Within PBEsol, Cs₂MgI₃Cl (space group Immm) is found to have a Voigt–Reuss–Hill shear modulus of 5.71 GPa, a Hill-averaged Young's modulus of 15.27 GPa, a highest phonon frequency at q = 0 for the cell used in the calculation of 212.0 1/cm, an enthalpy of mixing ΔH_mix from the I4/mmm end members Cs₂MgCl₄ and Cs₂MgI₄ of 2.314 meV atom⁻¹, a Poisson's ratio ν_H in the Hill approximation of 0.338 and a longitudinal wave velocity of the polycrystalline aggregate of 2.361 km s⁻¹.
Within PET-MAD-S 1.6 (machine-learned potential), Hf₄Al₂CB (space group P3̄m1) is found to have a volume of 17 A^3/atom.
Within PBEsol, FrPb₂F₅ (space group I4/mmm) is found to have a volume of 20 A^3/atom.
Within PBEsol, Ga₃Al₂P₂Sb₃ (space group R3m) is found to have a volume of 25 A^3/atom.
NiBi₂ (space group C2/m) (1.5 GPa) was studied in PBEsol (remark: without LO-TO splitting), where its ω_max(Γ) equals 221 1/cm.
Within r2SCAN, LuCdPO (space group R3̄m) (in the LuZnPO lattice) is found to have a calculated E_g^dir of 0.913 eV.
Within HSE06, YCuSTe (space group R3̄m) (remark: without LO-TO splitting) is found to have an ω_max(Γ) of 296 1/cm.
Hf₂W₃VC₆ (space group P3m1) was studied in HSE06, where its calculated E_g equals 0.0 eV.
Cu3Au-type MnNi₃ (biaxially strained by +1.6% in the (001) plane) was studied in MEAM (force field), where its lowest zone-center optical phonon frequency (negative if imaginary) equals 196.7 1/cm.
When unstrained SiO2 (P3121) is measured, the volume is 12.58 Å³/atom (diffraction). β-cristobalite SiO₂ (space group I4̄2d) (uniaxial strain ∥ [100]: +2%) was studied in PET-OMat-S+D3(BJ) (machine-learned potential), where its volume equals 15 A^3/atom.
Cs₄Au₂PSb (space group Amm2) was studied in PET-MAD-S 1.6 (machine-learned potential), where its formation energy equals -0.6 eV atom⁻¹.
Cs2SrF4 (space group I4/mmm) (+1% biaxial strain in the (001) plane, other dimensions held) was studied in HSE06 (remark: without LO-TO splitting), where its ω_max(Γ) equals 323 1/cm.
ZrCuGa (space group P-6m2) was studied in r2SCAN, where its volume equals 17 A^3/atom.
Within PBEsol, In₂SnSb (space group R3m) is found to have a ρ_0λ averaged over transport directions of 12.36 10⁻¹⁶ Ω m², an in-plane ρ_0 × λ (⊥ c) of 17.70 10⁻¹⁶ Ω m², a ρ_0 × λ (∥ c) of 7.707 10⁻¹⁶ Ω m², a Poisson's ratio ν_H in the Hill approximation of 0.396, a longitudinal wave velocity of the polycrystalline aggregate of 2.962 km s⁻¹ and an aggregate shear-wave velocity V_S of 1.228 km s⁻¹.
Within WC, Li₃CeBi₂ (space group P3̄m1) (biaxially strained by -0.75% in the (101̄0) plane) is found to have a highest spin moment of any atom of 0.942 μB.
Ca₂AlNbO₆ (space group Fm3̄m) was studied in vdW-DF-cx, where its volume equals 11 A^3/atom.
C₂Cl₄S₂ (space group P2₁/c) was studied in evGW0@PBEsol, where its calculated E_g equals 5.6 eV.
Within SevenNet-l3i5 (machine-learned potential), Ti4NbMo3N4 (space group I4mm) is found to have a θ_D from elastic constants of 561.5 K.
Within PET-OMat-S (machine-learned potential), HgGa2Se2Te2 (space group C2) is found to have an incompressibility of 28 GPa.
Ba₂SiSe₅ (space group Cm) was studied in HSE06, where its calculated E_g equals 2.0 eV.
cubic perovskite CsYbCl₃ (space group Pm3̄m) (uniaxial strain ∥ [110]: +0.8%) was studied in r2SCAN, where its lowest zone-center optical phonon frequency (negative if imaginary) equals 42.03 1/cm.
Hg₂Zn₄S₃Se₃ (space group P3m1) was studied in PBEsol (remark: without LO-TO splitting), where its ω_max(Γ) equals 327 1/cm.
Within HSE12s, SnPb₂SSe₂ (space group P3̄m1) is found to have a calculated E_g of 0.4 eV.
Within LDA, Ti2TaBi (space group P4/mmm) is found to have a volume of 18 A^3/atom.